Formula & Symmetry & System & Functional & Remark & Result & observed \\
\hline
Br$_5$GaNa$_4$ & I4/m & - & GGA-PBEsol & - & ΔH$_f$ -1.45 eV atom⁻¹ & - \\
CoIrW$_2$ & P4/mmm & - & BEEF-vdW & - & resistivity–mean free path product in the basal plane 7.547 10⁻¹⁶ Ω m²; ρ$_{0λ}$ along c 11.81 10⁻¹⁶ Ω m² & - \\
Cd$_2$K$_2$OSe$_2$ & C2/m & under biaxial strain of -1.5% in the (010) plane & GGA-PBEsol & - & strain energy 1.859 meV/atom; mean in-plane stress σ$_∥$ (positive = tensile) -0.814 GPa & - \\
O$_3$Sr & Aea2 & P = 15 GPa & r2SCAN+D4 & - & atomic volume 12.0 A^3/atom & - \\
Mo$_2$O$_8$PbSn & P2$_1$ & - & GGA-PBEsol & - & atomic volume 16.2 A^3/atom & - \\
AlBaCdPt$_2$ & I$\bar{4}$m2 & - & HSEsol & - & wavenumber of the lowest-lying optical phonon at the Brillouin zone centre (negative if imaginary) 66.01 cm^-1 & - \\
RuSF & P3m1 & - & DFT-LDA & without LO-TO splitting & highest phonon wavenumber at q = 0 (without LO–TO splitting) 419 cm^-1 & - \\
Ca$_3$Cl$_3$S$_2$SeTl$_3$ & Cm & uniaxial [100] strain of +2%, laterally clamped & r2SCAN+rVV10 & without LO-TO splitting & highest phonon wavenumber at q = 0 (without LO–TO splitting) 249 cm^-1 & - \\
InSSeSn & R3m & - & GGA-PBEsol & - & wavenumber of the lowest-lying optical phonon at the Brillouin zone centre (negative if imaginary) 60.84 cm^-1 & - \\
LaSc3O6 & R-3 & - & HSE06+BSE & doubtful & E$_b$^exc of the direct-exciton ground state 0.771 eV; spectral position of the lowest-energy bright exciton 4.972 eV; refractive index n at 589 nm with electron-hole interaction 2.115 & - \\
BeH$_2$ (beryllium dihydride) & I$\bar{4}$2d & - & optPBE-vdW & - & atomic volume 8.4 A^3/atom & BeH2 (Ibam): volume = 8.09 Å³/atom (diffraction) \\
GaAl2N3 & P63mc & at 16 GPa & HSE06+BSE & - & refractive index n at 589 nm with electron-hole interaction 2.217 & GaAl2N3 (alloy, P63mc): refractive index = 2.174 (film, in the basal plane, prism coupling at 632.8 nm) \\
AlAs$_5$B$_4$ & R3m & - & PET-MAD-S 1.6 (machine-learned potential) & - & elastic constant C$_{44}$ 78.17 GPa; ν$_{VRH}$ 0.183; Vickers hardness predicted by an empirical model 13.24 GPa; isotropic aggregate V$_P$ 6.847 km/s; polycrystalline transverse sound velocity 4.267 km/s; elastic-constant Debye temperature T$_D$ 563.5 K & - \\
hydrogen bromide phase III & - & - & r2SCAN+D3(BJ) & - & wavenumber of the lowest-lying optical phonon at the Brillouin zone centre (negative if imaginary) 44.67 cm^-1 & - \\
Ge$_2$TaTi$_3$ & P$\bar{3}$m1 & - & GGA-PBEsol & - & DOS within ~0.2 eV of E$_F$ 0.626 states/eV per atom; G$_{VRH}$ 69.54 GPa; E$_{VRH}$ 181.8 GPa; elastic constant C$_{11}$ 258.8 GPa; elastic constant C$_{12}$ 127.6 GPa; elastic constant C$_{13}$ 91.37 GPa & - \\
Ga$_4$Mn & Im$\bar{3}$m & - & TPSS & - & net magnetization 0.00 μB per atom & - \\
ScHf3N2S2 & P3m1 & - & BEEF-vdW & - & DOS within ~0.2 eV of E$_F$ 0.379 states/eV per atom & - \\
AgAlS$_2$ (silver thioaluminate) & P$\bar{4}$m2 & - & GGA-PBEsol & - & ΔH$_f$ -0.73 eV atom⁻¹ & - \\
Ru3Si & Fm-3m & on the lattice of Fe3Si & r²SCAN & - & DOS within ~0.2 eV of E$_F$ 1.231 states/eV per atom; average v$_F$ 2.552 10⁵ m/s & - \\
Cd$_2$OSe & P3m1 & P = 1 GPa & r²SCAN & without LO-TO splitting & highest phonon wavenumber at q = 0 (without LO–TO splitting) 418 cm^-1 & - \\
GaAl3P2As2 & Cmm2 & - & r²SCAN & - & atomic volume 21.6 A^3/atom & - \\
Al$_3$MgZn$_2$ & P2/m & - & vdW-DF2 & - & DOS within ~0.4 eV of E$_F$ 0.372 states/eV per atom & - \\
BiP$_4$Sb$_3$Se$_4$ & P1 & - & M06-SX & - & computed electronic band gap 1.58 eV & - \\
Cl$_2$LiTl & Cmcm & - & r²SCAN & - & longest Tl–X distance (X = first-shell neighbor) 3.271 Å & - \\
Cd$_5$SSe$_3$Te$_2$Zn & Cm & - & PET-MAD-S 1.6+D3(BJ) (machine-learned potential) & - & K$_0$ 49 GPa & - \\
GeMoSi & P3$_2$12 & (0001) biaxial strain, ε$_∥$ = +1.5%, ε$_⊥$ = 0 & r²SCAN & without LO-TO splitting & highest phonon wavenumber at q = 0 (without LO–TO splitting) 348 cm^-1 & - \\
La$_2$MgO$_6$Ti & C2/m & under uniaxial strain of -1.2% in the [001] direction & GGA-PBEsol & - & wavenumber of the lowest-lying optical phonon at the Brillouin zone centre (negative if imaginary) 76.29 cm^-1; relative permittivity ε$_r$ (electronic contribution, averaged over directions) 5.308; long-wavelength index of refraction (isotropic average) 2.304 & - \\
Pd$_3$Rh & I4/mmm & - & HSE12s & - & computed electronic band gap 0.00 eV & - \\
IrLiS$_2$ & P$\bar{3}$m1 & - & GGA-PBEsol & - & ΔH$_f$ -0.81 eV atom⁻¹ & - \\
Al$_2$AsPSe$_6$Te$_2$ & P1 & at the lattice parameters of Ga$_2$AsPSe$_6$Te$_2$ & GGA-PBEsol & without LO-TO splitting & highest phonon wavenumber at q = 0 (without LO–TO splitting) 402 cm^-1 & - \\
Y2BiO2 & I4/mmm & +3% uniaxial strain along [100] & mBEEF & doubtful & strain energy 3.951 meV/atom & - \\
AuGeSc & F$\bar{4}$3m & under uniaxial strain of -1.6% in the [111] direction & r2SCANh & - & computed electronic band gap 0.59 eV & - \\